First-principles data

Task: estimate the PBE+D3(BJ) result for Hf2TiSe6 in No. 164 (constrained to the Hf2ZrSe6 lattice).
Answer: K_0 27 GPa

Q: What does PBEsol give for MgZnO2 in P3m1?
A: The K_0 is 131 GPa.

Task: estimate the PBE+D3(BJ) result for AlBP2 in No. 187.
Answer: K_0 54 GPa

Q: What does PET-OMat-S (machine-learned potential) give for Cs4LiFeBr8 in No. 123?
A: The K_0 is 7 GPa.

Task: estimate the r2SCAN result for ZrSnTe in No. 129.
Answer: K_0 88 GPa

Task: estimate the PBE result for TaRu3 in No. 221.
Answer: K_0 279 GPa

Experimentally, CuCl (sphalerite, F-43m) has a bulk modulus of 39.3 GPa.
Q: What does PBEsol give for CuCl in No. 225?
A: The K_0 is 75 GPa.

As measured, unstrained CoAl (Pm-3m) has a bulk modulus of 162 GPa.
Task: estimate the MACE-MPA-0 (machine-learned potential) result for CoAl in No. 221 (constrained to the RuAl lattice).
Answer: K_0 71 GPa

Task: estimate the PET-OMat-S (machine-learned potential) result for TiSiC2 in No. 156.
Answer: K_0 175 GPa

Q: What does MACE-MPA-0 (machine-learned potential) give for ordered Sn0.5Si1.5GeC in No. 8?
A: The K_0 is 93 GPa.

Task: estimate the SevenNet-l3i5 (machine-learned potential) result for In2CO in No. 156.
Answer: K_0 94 GPa

Q: What does PET-OMat-S (machine-learned potential) give for Nb2TiMoO8 in No. 47 (remark: doubtful: it relaxed to a cell whose proportions differ from the given one's by over 8%)?
A: The K_0 is 203 GPa.